Computed values

| Compound | Symmetry | Case | Theory | Remark | Result | lab value |
|---|---|---|---|---|---|---|
| LiNiRuSi | F-43m | - | DFT-r2SCAN | - | modulus of rigidity (G) 114 GPa; Young's modulus 286 GPa | - |
| Y₁₆RhHf₁₅O₅₆ | R3̄m | - | DFT-r2SCAN | - | E_form -3.7 eV/atom | - |
| TlC4N4H2 | C2/c | - | DFT-r2SCAN | - | modulus of rigidity (G) 5 GPa; Young's modulus 13 GPa | - |
| Co₄Ga₃Ge(213̄1) surface | R3 | - | RPBE | - | DFT (RPBE) adsorption energy for O* 0.133 eV | - |
| Mg₃In₂Se₆ | R3 | - | r2SCANh | - | theoretical direct gap E_g^dir 2.11 eV; D_calc 4.16 g/cm³; decomposition energy ΔE_d (compound minus competing phases) 24 meV atom⁻¹ | - |
| Ti₅Sn | Cmcm | - | DFT-r2SCAN | - | D_calc 5.56 g/cm³; decomposition energy ΔE_d (compound minus competing phases) 17 meV atom⁻¹; cohesive energy E_c 4.66 eV/atom; N(E_F) 0.63 per eV per atom | - |
| Cu₂ZnSiTe₃S | Cm | - | DFT-HSE06 | - | theoretical direct gap E_g^dir 1.26 eV | - |
| Sc₄HfN₅ | Immm | - | DFT-r2SCAN | - | V/N 11 Å³ per atom | - |
| Cu₈HgMn₇O₁₆ | P1̄ | - | r2SCAN+U | - | modulus of rigidity (G) 38 GPa; Young's modulus 104 GPa | - |
| YNi₂Al₃ | Cmcm | - | DFT-r2SCAN | - | E_form -0.6 eV/atom | - |
| RbFeMo₂O₈ | P3̄ | - | r2SCAN+U+rVV10 | - | D_calc 3.96 g/cm³ | - |
| Zr4PbC2 | Cmcm | (001) surface | r2SCAN+rVV10 | - | γ_surf 1.8 J m⁻² | - |
| In₃GaO₆ | Ia3̄ | Hᵢ defect | derived from HSE06, and from a hydrogen-like model (on r2SCAN's band mass), and from the study of a defect (r2SCAN, against HSE06's band edges) | - | formation energy of H⁺ with the Fermi level at the H donor level 0.97 eV | - |
| FeRhSb6 | C2/m | - | r2SCAN+rVV10 | - | E_form -0.2 eV/atom | - |
| Hg₂InBi₅(221̄) surface | Cm | - | r2SCAN+rVV10 | perhaps lowered by a distortion | γ_surf 0.4 J m⁻² | - |
| Sr₂Ag₆In | P3̄m1 | - | DFT-r2SCAN | - | D_calc 7.46 g/cm³; decomposition energy ΔE_d (compound minus competing phases) 37 meV atom⁻¹; cohesive energy E_c 2.81 eV/atom; N(E_F) 0.42 per eV per atom | - |
| Y₂Zr₂N₃ | C2/m | - | DFT-r2SCAN | - | E_form -1.6 eV/atom | - |
| Sc₂TiIr₅B₂(311) surface | P4/mbm | - | DFT-PBEsol | - | γ_surf 2.5 J m⁻² | - |
| Sr₂Fe₂Ge₂N | C2/m | - | DFT-r2SCAN | - | V/N 20 Å³ per atom | - |
| CaZnSnS₄ | Fdd2 | - | DFT-r2SCAN | - | D_calc 3.59 g/cm³; decomposition energy ΔE_d (compound minus competing phases) 54 meV atom⁻¹; cohesive energy E_c 3.80 eV/atom | - |
| La₂ScGaO₆ | P2₁/c | - | DFT-r2SCAN | - | magnetization M 0.0 μ_B/atom | - |
| Ag2ZnSiSe3S | Cm | - | DFT-r2SCAN | - | theoretical band-gap energy 1.0 eV | - |
| HfMnAs | Pnma | - | r2SCAN+rVV10 | - | modulus of rigidity (G) 80 GPa; Young's modulus 201 GPa | - |
| Ti₅Si₂C₃ MAX phase | - | dilute S solute | DFT-r2SCAN | - | enthalpy of solution of S substituting for C -0.68 eV; solution energy of S on the C site at saturation 1.97 eV; S_C defect relaxation volume ΔV_rel 8.2 Å3 | - |
| CdAs₂ | I4₁22 | start: r²SCAN | G₀W₀@r2SCAN | - | min. E_g^dir (G0W0, r2SCAN start) 1.54 eV; ΔE_g (direct minus fundamental, G0W0 from r²SCAN) 0.60 eV | - |
| LiAg₇Cr₈Zr₈S₃₂ | Fmm2 | - | DFT-r2SCAN | - | V/N 20 Å³ per atom | - |
| Ti₂Si₃(113) surface | Fmmm | - | DFT-r2SCAN | - | γ_surf 1.5 J m⁻² | - |
| Ni₅SnO₄(BO₃)₂ | Pnma | - | r2SCAN+U | - | V/N 10 Å³ per atom | volume = 9.66 Å³/atom (diffraction) |
| As3Se4 | R-3m | (0001) surface | r2SCAN+D4 | - | E_vac − E_F 4.5 eV | - |
| CdSiN₂ | Pna2₁ | - | G0W0 with the Wannier-Mott model (from r2SCAN) | estimated for the indirect exciton, with the direct one at 3.52 eV, and with the binding by the Wannier-Mott model | theoretical G0W0+BSE optical gap 2.97 eV | - |
| SbTe2F6 | P-1 | (111) surface | r2SCAN+rVV10 | - | γ_surf 0.1 J m⁻² | - |
| KC₄O₃N₂H₄Br | P2₁/c | - | DFT-HSE06 | - | theoretical direct gap E_g^dir 4.46 eV | - |